Q: What does HISS give for MgZnSSe (space group R3m) (at 1 GPa)?
A: The theoretical smallest direct gap is 3.238 eV.

Q: What does PET-OMAD-S (machine-learned potential) give for ZnTe (space group P6422)?
A: The volume is 25.2 Å³/atom.
Measurements on ZnTe (F-43m) find a volume of 28.22 Å³/atom (diffraction).

Q: What does HSE06 give for HfZrV10 (space group C2/m) ((001) biaxial strain, ε∥ = +1.6%, ε⊥ = 0)?
A: The density of states within about 0.4 eV of the Fermi level is 1.135 states/eV per atom, the energy relative to the unstrained cell is 8.512 meV/atom and the mean in-plane stress, positive in tension is 5.531 GPa.

Q: What does r²SCAN give for Li2CaMgBr4Cl2 (space group P1) (-2% [010] uniaxial strain)?
A: The longest distance from Ca to its first shell of neighbours is 2.929 Å and the mean transverse strain is 0.609 %.

Q: What does r²SCAN give for LaCu2P2 (space group P-3m1)?
A: The resistivity at 300 K is 23.0 μΩ cm.

Task: estimate the GFN1-xTB (tight binding) result for Si3GeSn2 (space group I-4m2) ((001) biaxial strain, ε∥ = +3%, ε⊥ = 0).
Answer: energy relative to the unstrained cell 20.41 meV/atom and mean in-plane stress, positive in tension 3.850 GPa

Q: What does SevenNet-l3i5 (machine-learned potential) give for Y3Ru2In (space group P4/mmm) (remark: without LO-TO splitting)?
A: The highest zone-center phonon is 183 cm-1.

Q: What does HSE06+D3(BJ) give for TaWSe3Te (space group P3m1)?
A: The formation energy is -0.60 eV/atom.

Task: estimate the HSE06 result for Ti2W2N3 (space group I4/mmm).
Answer: lowest optical phonon at the zone centre (negative if imaginary) 76.13 cm⁻¹

Q: What does HSE06+D3 give for YHBr2 (space group P63/mmc) (remark: without LO-TO splitting)?
A: The highest zone-center phonon is 1131 cm-1.

Task: estimate the PBEsol+U+SOC result for MgZn3STe3 (space group R3m).
Answer: hole mass (harmonic mean over directions) 0.228 m_e

Task: estimate the r²SCAN result for SrB2PtO6 (space group R-3) (at 8 GPa).
Answer: static dielectric constant 8.0